[PBEsol] cubic perovskite KVF3 (remark: not the ground state): largest spin moment on one atom = 2.181 μB
[PBEsol] Pb2RuBiO6, (001) surface slab, ≈8-Å-thick layer with the outermost Pb substituted by Sr, indices in the ordered crystal's lattice basis: largest spin moment on one atom = 1.433 μB
[HISS] V4SbSe8 [#216]: largest spin moment on one atom = 1.996 μB
[r2SCAN+rVV10] FeAsO4 [#2]: largest spin moment on one atom = 3.944 μB; vs lab value: FeAsO4 (P21/c): ordered moment 4.01 μB (for Fe, 4.2 K, time-of-flight neutron powder diffraction)
[PBEsol] MnBi2GeS6 [R3] (remark: not the ground state): largest spin moment on one atom = 2.718 μB
[r2SCAN] Rb2NaAs [#194], Ge-for-As substitution (GeAs), 1-in-8 replacement (remark: doubtful): largest spin moment on one atom = 0.454 μB
[HSE12s] ZrTe, neutral vacancy on the Te sublattice (VTe) in a sheet, 36-atom host supercell: largest spin moment on one atom = 0.270 μB
[PBEsol+SOC] Zn2Cr3O8 [C2/m], (100) surface, 9.5 Å film: largest spin moment on one atom = 2.027 μB, largest orbital moment on one atom, in size = 0.053 μB
[r2SCAN] LiFeTi2O6 [R3] (remark: not the ground state): largest spin moment on one atom = 4.017 μB
[HSE06] Cr4CoGaS8 [#216]: largest spin moment on one atom = 2.940 μB
[PBEsol+U] UPO4Cl (001) [#63], 7.0 Å thick film: largest spin moment on one atom = 2.026 μB
[PBEsol] Ca2MnBiO6 [C2/m], (010) surface, 5.6 Å film (remark: not the ground state): largest spin moment on one atom = 1.540 μB
[r2SCAN] NaTi2Cl6 [P-31m], neutral O interstitial, 27-atom cell (remark: doubtful: two programs disagree under PBEsol): largest spin moment on one atom = 1.258 μB
[DSH] ScHf2NbO8 [#5], F-for-O substitution (FO) (4-fold site), 1-in-16 replacement (remark: doubtful: the result may have an error that comes from the set-up or the analysis): largest spin moment on one atom = 0.572 μB
[r2SCAN] orthorhombic BaVS3 (010), 5.7 Å thick film (remark: doubtful: this method may have relaxed the cell to another structure than the given one): largest spin moment on one atom = 0.988 μB
[Hartree-Fock] Ca2RuAgO6 [#146] (remark: doubtful: it relaxed to a cell whose proportions differ from the given one's by over 8%): largest spin moment on one atom = 2.095 μB